When mercury sulfide in Pmn21, No. 31 is calculated with r2SCAN+rVV10 shifted to the HSE06 gap, the calculated offset of the absorption onset above the band gap is 0.21 eV, the threshold energy for direct absorption of 10 per micrometer is 2.46 eV, the direct absorption coefficient at 589 nm is 4.8 per μm and the ideal solar cell efficiency for a 0.5 μm thick absorber with direct absorption only is 25.6 %.
When Ti6IrAs2 in P-62m, No. 189 is calculated with r2SCAN meta-GGA, the Ti 3d electron count per atom (filled states) is 3.0, the centroid of the occupied Ti 3d PDOS (EF = 0) is -1.70 eV, the Ir 5d electron count per atom (filled states) is 7.9, the centroid of the occupied Ir 5d PDOS (EF = 0) is -3.71 eV, the As 4s electron count per atom (filled states) is 1.6 and the centroid of the occupied As 4s PDOS (EF = 0) is -11.96 eV.
We ran r2SCAN meta-GGA on Mg2Ni2Zn in P4/mbm, No. 127 and found that its Im ε_inter at ħω = 0.5 eV is 22, its Im ε_inter at ħω = 0.75 eV is 17, its Im ε_inter at ħω = 1 eV is 25, its Im ε_inter at ħω = 1.25 eV is 23, its Im ε_inter at ħω = 1.5 eV is 18 and its Im ε_inter at ħω = 2 eV is 17.
We ran r2SCAN meta-GGA on MnAu4Al2 in I4/mmm, No. 139 and found that its bare plasma frequency ωpl is 5.97 eV, its square root of the mean-square Fermi velocity is 8.93 ×10⁵ m/s, its resistivity–mean free path product (ρλ) is 12.9 ×10⁻¹⁶ Ω m², its smallest principal plasma frequency is 5.78 eV, its maximum Drude plasma frequency is 6.33 eV and its resistivity × MFP along the best axis is 11.3 ×10⁻¹⁶ Ω m².
We ran r2SCAN meta-GGA on Y2Co in C2/m, No. 12 and found that its K0 is 49 GPa.
When K2NpGeS4 in P2/m is calculated with r2SCAN+rVV10 shifted to the HSE06 gap, the calculated offset of the absorption onset above the band gap is 0.07 eV, the threshold energy for direct absorption of 10 per micrometer is 3.55 eV, the direct absorption coefficient at 589 nm is 4.1 per μm and the ideal solar cell efficiency for a 0.5 μm thick absorber with direct absorption only is 26.0 %.
We ran r2SCAN meta-GGA on Mg3NiRh2 in Cmmm, No. 65 and found that its shear modulus of elasticity is 61.8 GPa, its modulus of elasticity is 157 GPa, its Poisson coefficient is 0.27, its crystal density is 6.47 g cm⁻³, its inverse volume compressibility is 115 GPa and its Ranganathan–Ostoja-Starzewski anisotropy index is 0.46.
When K2AmCl8 in C2/m, No. 12 is calculated with r2SCAN+rVV10, the saturation magnetization is 0.17 T.
We ran r2SCAN+rVV10 on Ba5La3S8 in R-3m, No. 166 and found that its K0 is 60 GPa.
We ran r2SCAN meta-GGA on ScAgInSn in Pmmm, No. 47 and found that its density of states at the Fermi energy is 0.32 per eV per atom.
When K3PaSe4 in Cmmm, No. 65 is calculated with r2SCAN+rVV10 shifted to the HSE06 gap, the calculated offset of the absorption onset above the band gap is 0.37 eV, the threshold energy for direct absorption of 10 per micrometer is 2.93 eV, the direct absorption coefficient at 589 nm is 0.00 per μm and the ideal solar cell efficiency for a 0.5 μm thick absorber with direct absorption only is 8.7 %.
When Na2ZnH4 in Pnma, No. 62 is calculated with r2SCAN shifted to the HSE06 gap, the threshold energy for direct absorption of 1 per micrometer is 5.17 eV, the calculated offset of the absorption onset above the band gap is 0.52 eV, the threshold energy for direct absorption of 10 per micrometer is 5.71 eV, the direct absorption coefficient at 589 nm is 0.00 per μm and the ideal solar cell efficiency for a 0.5 μm thick absorber with direct absorption only is 0.0 %.
When Ba5AgSi2 in I4/mcm, No. 140 is calculated with r2SCAN meta-GGA, the net spin moment is 0.06 Bohr magnetons per atom.
When ScPd2Ge in Cmcm, No. 63 is calculated with r2SCAN meta-GGA, the N_3d(EF) of Sc in states/(eV·Sc atom) is 0.55, the N_4d(EF) of Pd in states/(eV·Pd atom) is 0.18, the N_4s(EF) of Ge in states/(eV·Ge atom) is 0.024 and the N_4p(EF) of Ge in states/(eV·Ge atom) is 0.41.
We ran r2SCAN with spin–orbit coupling on C11H12ClO4P in P-1, No. 2 and found that its valence-band spin splitting is 0.00 meV, its valence-band linear Rashba/Dresselhaus spin-splitting coefficient is 0.00 eV Å, its conduction-band spin splitting Δc is 0.00 meV and its conduction-band spin-splitting coefficient α is 0.00 eV Å.
When Nb5Rh in Cmmm, No. 65 is calculated with r2SCAN meta-GGA (remark: metallic, and in good metals electrons carry most of the heat), the B/G is 3.19, the speed of sound (longitudinal) is 5.51 km/s, the transverse sound velocity is 2.59 km/s, the Debye-averaged speed of sound is 2.92 km/s, the θD is 337 K and the minimum lattice contribution to the thermal conductivity is 0.89 W/(m·K).
When AlCr2S4 in Fd-3m, No. 227 is calculated with r2SCAN meta-GGA, the mean Bader basin volume V_Bader of Al is 5.8 Å³, the mean Bader basin volume V_Bader of Cr is 10.1 Å³ and the mean Bader basin volume V_Bader of S is 25.2 Å³.
When Er2H2IBr3 in P3m1, No. 156 is calculated with r2SCAN+rVV10, the cell volume per atom is 22.5 Å³/atom.
We ran r2SCAN+U+rVV10 on NaTl2MnBr6 in P-1, No. 2 and found that its net spin moment is 0.40 Bohr magnetons per atom.
When Sr2AuGa3Sn4 in P-4m2, No. 115 is calculated with r2SCAN meta-GGA, the Au 5d electron count per atom (filled states) is 9.7, the centroid of the occupied Au 5d PDOS (EF = 0) is -4.90 eV, the Ga 4s electron count per atom (filled states) is 1.2, the centroid of the occupied Ga 4s PDOS (EF = 0) is -6.60 eV, the Ga 4p electron count per atom (filled states) is 2.3 and the centroid of the occupied Ga 4p PDOS (EF = 0) is -3.71 eV.
We ran r2SCAN+rVV10 on AuGaTe2 in P1, No. 1 and found that its mean energy of the filled tellurium 5s states measured from the valence band edge is -11.30 eV, its Te 5p electron count per atom (filled states) is 4.3 and its mean energy of the filled tellurium 5p states measured from the valence band edge is -2.92 eV.
When cesium thiocyanate in Pnma, No. 62 is calculated with r2SCAN+rVV10 shifted to the HSE06 gap, the n (E ∥ a, λ = 589 nm) is 1.94, the index of refraction for b-polarized light (589 nm) is 1.64 and the refractive index along the c axis at 589 nm is 1.87.
We ran r2SCAN meta-GGA on LiBaPuO5 in C2/c, No. 15 and found that its cell volume per atom is 15.9 Å³/atom.
We ran r2SCAN+rVV10 on Y2SnAs in Cmcm, No. 63 and found that its zz component of the Sn electric-field-gradient tensor in its principal axis system is -17.0 ×10²¹ V/m², its Sn-site field-gradient asymmetry parameter is 0.59, its zz component of the As electric-field-gradient tensor in its principal axis system is -6.15 ×10²¹ V/m², its As-site field-gradient asymmetry parameter is 0.06, its magnitude of the As quadrupole coupling constant is 46.3 MHz and its highest pure quadrupole resonance frequency of arsenic is 23.1 MHz.
We ran r2SCAN meta-GGA on Pd2Ag3Au in P-3m1 and found that its Im ε_inter at ħω = 0.5 eV is 51, its Im ε_inter at ħω = 0.75 eV is 30, its Im ε_inter at ħω = 1 eV is 24, its Im ε_inter at ħω = 1.25 eV is 22, its Im ε_inter at ħω = 1.5 eV is 18 and its Im ε_inter at ħω = 2 eV is 15.
We ran r2SCAN meta-GGA on RhPt9In2 in P4/mmm and found that its density of states at the Fermi energy is 0.89 per eV per atom.
When ZrNbMoIr in F-43m, No. 216 is calculated with r2SCAN meta-GGA, the bare conduction-electron plasma energy Ep is 3.54 eV, the position of the lowest plasmon resonance is 14.21 eV, the solar energy absorption of an opaque layer is 39 %, the visible light transmittance of a 10 nm film is 10 % and the mean ε2 over 800–2500 nm (interband only, no Drude term) is 42.
When Ca2Pt4Al3Sn in P-4m2 is calculated with r2SCAN meta-GGA, the resistivity × MFP, worst axis is 30.4 ×10⁻¹⁶ Ω m².
When MgMoO4 in P2/c is calculated with HSE06 hybrid DFT, the calculated minimum direct band gap is 3.94 eV and the bandgap calculated with spin–orbit coupling (SOC) is 3.71 eV. Experiment gives MgMoO4 (C2/m) a band gap of 4.97 eV (single crystal, optical absorption edge).
We ran r2SCAN meta-GGA on AlSnP14 in Pnma, No. 62 and found that its mean Bader basin volume V_Bader of Al is 7.3 Å³, its mean Bader basin volume V_Bader of Sn is 25.6 Å³ and its mean Bader basin volume V_Bader of P is 21.5 Å³.
We ran r2SCAN meta-GGA on EuPt4B in P6/mmm, No. 191 and found that its Eu 5d electron count per atom (filled states) is 1.7, its centroid of the occupied Eu 5d PDOS (EF = 0) is -3.53 eV, its Eu 4f electron count per atom (filled states) is 6.8, its centroid of the occupied Eu 4f PDOS (EF = 0) is -0.34 eV, its Pt 5d electron count per atom (filled states) is 8.9 and its centroid of the occupied Pt 5d PDOS (EF = 0) is -3.38 eV.
We ran r2SCAN meta-GGA on LaFe2B6 in Immm, No. 71 and found that its stiffness matrix element C11 is 373 GPa, its stiffness matrix element C12 is 105 GPa, its stiffness matrix element C13 is 62.0 GPa, its stiffness matrix element C22 is 331 GPa, its stiffness matrix element C23 is 101 GPa and its stiffness matrix element C33 is 515 GPa.